| Formula | Space group | System | Theory | Remark | Calculated energy gap [eV] | lab value |
|---|---|---|---|---|---|---|
| Ti3Ru3IrPt2Sn3 | Imm2, #44 | uniaxial [100] strain of +2.25%, laterally clamped | HSE06 | - | 0.00 | - |
| LuCr2AlO6 (lutetium chromium aluminum oxide) | R3, #146 | at the lattice parameters of ScCr2AlO6 | PBEsol+DMFT | - | 2.79 | - |
| Ca2ZnWO6 | R3 | - | HSE06 | - | 4.89 | - |
| Na6CrS4 | P63mc | spins ferromagnetic | SCAN+rVV10 | - | 0.30 | - |
| InCr4NiSe8 | F-43m | +2.25% uniaxial strain along [001] | r2SCAN | doubtful: the run may have ended in a false, metastable or unconverged electronic or spin state | 0.00 | - |
| SrTaNO2 | Pmc2_1, #26 | [010] axis strained uniaxially by +2% | LC-ωPBE | - | 7.44 | unstrained SrTaNO2 (I4/mcm): band gap = 2.1 eV |
| cubic Mn3Ga | Fm-3m, #225 | 1.5 GPa | HSE06 | - | 0.00 | Mn3Ga (tetragonal DO22, I4/mmm) at ambient pressure: band gap = 0 eV (a metal, no gap) |
| bismuth oxyselenide | Immm, #71 | at the lattice parameters of Bi2O2S | HSE06 | - | 1.33 | - |
| C26H16O2 | P21/c | at 0.5 GPa | HSE06+D3 | - | 2.57 | - |
| SnIn2Se4 (tin indium selenide) | R-3m, #166 | - | rev-vdW-DF2 | - | 0.00 | - |
| manganese ditelluride | R-3m, #166 | - | TM | - | 0.00 | - |
| CuAu-I-type PtMn | - | +2% isotropic strain within the (100) plane | MS-PBEl | - | 0.00 | unstrained PtMn (P4/mmm): band gap = 0 eV (metallic, no gap) |
| Ta-In compound Ta5In3 | Cmmm, #65 | at the lattice parameters of Zr5In3 | HSE12s | - | 0.00 | - |
| strontium orthoplumbate | I4/mmm, #139 | - | B3PW91 | - | 2.85 | Sr2PbO4 (Pbam): optical gap = 1.75 eV (roughly, at room temperature, by diffuse reflectance, on a powder) |
| Ba2La2Cu2Se3S3 | Pm, #6 | - | PBEsol+D3(BJ) | - | 0.81 | - |
| NaTiSe4 (sodium titanium selenide) | P2_1/c, #14 | +1% isotropic strain within the (010) plane | HSE06 | - | 1.78 | - |
| hexagonal diamond silicon | - | -1.2% isotropic strain within the (11-20) plane | LDA | - | 0.00 | unstrained Si (4-layer polytype, P63/mmc): band gap = 1.2 eV (optical transmission) |
| La2AsPO8 | I-4, #82 | [100] axis strained uniaxially by -1% | r2SCAN | - | 5.02 | - |
| Zr-Ti-Zn-Ga compound ZrTiZnGa | I-4m2, #119 | -3.6% isotropic strain within the (001) plane | LDA | - | 0.00 | - |
| Cu2ZnZrSe4 (copper zinc zirconium selenide) | Fmm2, #42 | - | PBEsol | - | 0.78 | - |
| ordered Cd0.25Mg0.75O | R-3m, #166 | - | HSE06 | - | 3.88 | - |
| Ag2MnGeSe4 | I-42m, #121 | - | HSE06 | - | 0.99 | - |
| SiGeSb2Se6 | R-3, #148 | R-3-ordered, unlike-pair fraction 0% | revPBE0 | - | 1.61 | - |
| barium zincate | P3_121, #152 | -0.8% isotropic strain within the (10-10) plane | HSE06 | - | 4.01 | - |
| Y2TiIrSi2 | P-4m2 | on the lattice of Y2TiCoSi2 | HSE06 | - | 0.00 | - |
| L12 Fe3Ga | Pm-3m | -1.5% uniaxial strain along [111] | HISS | - | 0.00 | - |
| Cs3RbRhO4 | Cm | +5.4% shear strain between [010] and [100] | mBEEF | - | 1.05 | - |
| C4Te6 | P2_1/c, #14 | - | HSE06+D3(BJ) | - | 0.84 | - |
| Na2TaNbO6 | Imm2 | - | r2SCAN | - | 2.63 | - |
| magnesium orthosilicate | P-3m1, #164 | -0.8% isotropic strain within the (0001) plane | HSE06 | - | 6.75 | unstrained Mg2SiO4 (forsterite, Pnma): band gap = 8.8 eV |
| D019 Ni3Sn | - | uniaxial [11-20] strain of +3%, laterally clamped | r2SCAN | - | 0.00 | unstrained Ni3Sn (P63/mmc): band gap = 0 eV (a metal, no gap) |
| C6H9N3S2 | P2_1, #4 | - | GW (G0W0 from r2SCAN) | - | 3.87 | - |